Calculated properties

compound  symmetry  system  theory  remark  cell volume per atom [Å^3/atom]  experimental value
OSe5Zn6  P31m, no. 157  -  r2SCAN meta-GGA  -  20.5  -
intermetallic La2Pt2Zn  C2/m, no. 12  -  r2SCAN meta-GGA  -  22.8  -
strontium thorium fluoride SrThF6  Fm-3m, no. 225  -  PET-MAD-S 1.6 (machine-learned potential)  -  25.0  -
lanthanum calcium tin oxide La2CaSnO6  R-3, no. 148  -  DFT (PBEsol)  -  14.4  -
mercury cadmium tin antimonide HgCdSn2Sb4  I-4, no. 82  -  r2SCAN meta-GGA  -  35.0  -
rubidium cadmium oxide Rb2CdO2  Ibam, no. 72  -  AM05  -  21.6  -
AsIn3PSb  Cm, no. 8  -  PET-OMat-S (machine-learned potential)  -  30.7  -
HRbSbSc  P3m1, no. 156  -  GAM  -  33.2  -
GaSn2  C2/m  -  DFT (PBEsol)  -  23.8  -
indium aluminum arsenide In7AlAs8  R3m, no. 160  -  r2SCAN meta-GGA  -  27.8  -
ErPdSb  F-43m  -  LDA+U  -  22.0  -
Au2PdSn  I-4m2  -  r2SCAN meta-GGA  -  17.8  -
Ta2CrMn2Fe  C2/m  -  DFT (PBEsol)  -  12.8  -
CdCs2La2Te6Zn  Amm2, no. 38  -  DFT (PBEsol)  -  38.1  -
barium tin oxide Ba3Sn2O7  Cmmm, no. 65  -  r2SCAN meta-GGA  -  15.7  -
Br4Fr2ILi3  Cm, no. 8  -  DFT (PBEsol)  -  32.4  -
strontium magnesium copper silicide SrMgCuSi2  I-4m2, no. 119  -  PET-OMat-S (machine-learned potential)  -  19.8  -
tungsten arsenide WAs2  C2/m, no. 12  +1% uniaxial strain along [010]  OFR2  -  17.0  -
HgIn4Sb4S  R3m  -1% uniaxial strain along [1-100]  r2SCAN meta-GGA  -  33.5  -
magnesium indium selenide MgIn2Se4  I-42m, no. 121  -  r2SCAN meta-GGA  -  28.7  -
CuN2S2Y3  P-4m2, no. 115  -  DFT (PBEsol)  -  19.8  -
iron nickel magnesium nitride FeNi2MgN  P4/mmm, no. 123  -  DFT (PBEsol)  -  10.6  -
tantalum rhenium silicide TaReSi  P-62m, no. 189  -  r2SCAN meta-GGA  -  14.7  -
potassium lithium gallium fluoride K2LiGaF6  Fm-3m, no. 225  -  r2SCAN meta-GGA  -  12.4  -
Cs2SSe4TeV2  P1, no. 1  -  N12  doubtful: it relaxed to a cell whose proportions differ from the given one's by over 8%  31.9  -
intermetallic Zr3In  Pm-3n, no. 223  -  PET-OMAD-S (machine-learned potential)  -  21.6  Zr3In (Pm-3m): volume = 22.18 Å³/atom (diffraction)
GeLaMoO8Y  I-4, no. 82  -  HSE06 hybrid DFT  -  12.7  -
BaNOY  P4/mmm, no. 123  -  B1WC  -  17.5  -
intermetallic Ti3Mo3PdAl  R3, no. 146  -  DFT (PBEsol)  -  15.3  -
ClKO2  Cmcm, no. 63  -  MS1  -  18.8  volume = 18.07 Å³/atom (293 K, diffraction)
BaSrPt  I4mm  -  DFT-LDA  -  33.0  -
hafnium zinc nitride Hf2ZnN  P63/mmc, no. 194  at 1.5 GPa  rev-vdW-DF2  -  15.4  -